CeYbSe3 (Cmcm): calculated and measured properties

Volume. Calculations give 26.65 Å³/atom with PET-OMat-S (machine-learned potential), 25.15 Å³/atom with PBEsol, 26.14 Å³/atom with r²SCAN+rVV10 and 26.23 Å³/atom with r2SCAN. Measurements give 25.98 Å³/atom (diffraction).